Computed values

| formula | space group | system | theory | remark | result | lab value |
|---|---|---|---|---|---|---|
| MnCo₂In | Fm3̄m | - | OFR2 | - | density of states within about 0.2 eV of the Fermi level 0.850 states/eV per atom; mean Fermi velocity 2.179 10⁵ m/s; spin polarisation near the Fermi level 13.25 %; largest spin moment on one atom 3.020 μB | - |
| double perovskite Ba₂MgUO₆ | - | under biaxial strain of +3% in the (111) plane, other dimensions fixed | DFT (PBEsol) | without LO-TO splitting | highest zone-center phonon frequency 705 cm-1 | unstrained Ba2MgUO6 (Fm-3m): highest zone-centre phonon 753 cm⁻¹ (powder, Raman) |
| CuTi₂Sb₃ | P4̄m2 | in the CuTa₂Sb₃ lattice | DFT (PBEsol) | - | density of states within about 0.2 eV of the Fermi level 0.794 states/eV per atom; shear modulus (Hill average) 58.37 GPa; Young's modulus (Hill average) 147.4 GPa; elastic constant C11 167.7 GPa; elastic constant C12 91.91 GPa; elastic constant C13 60.81 GPa | - |
| ZrMnRhGe | F4̄3m | in the TiMnRhGe lattice | PET-OMat-S+D3(BJ) (machine-learned potential) | - | bulk modulus 333 GPa | - |
| Pb₇SSe₄Te₂ | R3̄m | uniaxial [112̄0] strain of -0.8% | DFT (PBEsol) | - | calculated band gap 0.24 eV | - |
| URuB₄ | Cmmm | - | DFT-LDA | - | density of states within about 0.4 eV of the Fermi level 0.965 states/eV per atom | - |
| CoVO4 | Cmmm | -2% biaxial strain in the (100) plane | PET-MAD-S 1.6 (machine-learned potential) | - | energy relative to the unstrained cell 15.02 meV/atom; mean in-plane stress, positive in tension -14.20 GPa | - |
| plutonium(III) oxysulfide | P3̄m1 | [0001] axis strained by +2.4%, remaining dimensions unchanged | MACE-MPA-0 (machine-learned potential) | - | lowest optical phonon at the zone centre (negative if imaginary) 68.78 cm⁻¹ | - |
| ordered PtS₀.₅Se₀.₅ | P4̄m2 | - | r2SCAN meta-GGA | - | lattice constant a 3.581 Å; lattice constant c 6.279 Å; density 10.34 g/cm³; mean distance to the nearest neighbour 2.361 Å | - |
| Mn3NbZn8 | P3m1 | on the lattice of Ti3NbZn8 | DFT (PBEsol) | - | density of states within about 0.4 eV of the Fermi level 0.557 states/eV per atom; spin polarisation near the Fermi level -42.20 %; largest spin moment on one atom 3.608 μB | - |
| MnTe | P63/mmc | +2% biaxial strain in the (0001) plane | DFT (PBEsol) | - | net magnetic moment 0.00 μB/atom | - |
| Ru3Cu4Co | Amm2 | on the lattice of Ru3Rh4Co | PBEsol+DMFT | - | largest lasting moment of a d shell in the paramagnet 1.091 μB; largest instantaneous moment of a d shell 1.764 μB; mass enhancement of the quasiparticles 1.800 | - |
| SrNbB₄ | P6/mmm | - | PET-OMat-S (machine-learned potential) | - | elastic constant C44 156.8 GPa; Poisson's ratio (Hill average) 0.163; longitudinal speed of sound in a polycrystal 8.524 km/s; transverse speed of sound in a polycrystal 5.407 km/s; elastic Debye temperature 790.1 K | - |
| TiCuSiP | P4/nmm | - | DFT (PBEsol) | - | formation energy -0.67 eV/atom | - |
| Al2Te3 | I41md | - | DFT (PBEsol) | - | density 4.188 g/cm³; mean distance to the nearest neighbour 2.606 Å; lattice constant a 7.671 Å; lattice constant c 11.77 Å; mean distance from the Al site to its 4 nearest neighbours 2.641 Å | Al2Te3 (defect wurtzite): density 4.5 g/cm³ |
| CoFe | P3̄m1 | - | PET-OMat-S (machine-learned potential) | - | bulk modulus 177 GPa | CoFe (Pm-3m): bulk modulus 188 GPa (300 K) |
| wurtzite mercury telluride | - | in the CdTe lattice | DFT (PBEsol) | - | bulk modulus 44 GPa | unstrained HgTe (F-43m): bulk modulus 42.3 GPa |
| cubic K2SnBr6 | Fm-3m | - | DFT (PBEsol) | - | volume 32.4 Å³/atom | - |
| Sr₂Mg₂ZnCu₃Si₄ | Cm | - | r2SCAN meta-GGA | - | lattice constant a 16.50 Å; lattice constant b 4.169 Å; lattice constant c 7.221 Å; density 4.401 g/cm³; mean distance to the nearest neighbour 2.590 Å; β of the conventional cell 115.9 ° | - |
| IrRu₄Ni₃ | P2/m | - | r²SCAN+rVV10 | - | formation energy 0.15 eV/atom | - |
| TiNb2 | Cmcm | -2% biaxial strain in the (100) plane | r2SCAN meta-GGA | - | lattice constant a 3.423 Å; lattice constant b 12.83 Å; lattice constant c 4.744 Å; density 7.448 g/cm³; mean distance to the nearest neighbour 2.710 Å; shortest distance from Ti to its first shell of neighbours 2.734 Å | - |
| Ca₂Ag₂ZrSe₄S | Cm | - | BLYP | - | calculated smallest direct gap 0.470 eV | - |
| WFeIr₆ | P4/mmm | - | HSE06 hybrid DFT | - | formation energy -0.36 eV/atom | - |
| y-yttrium disilicate | - | - | TASK | - | calculated smallest direct gap 7.742 eV | - |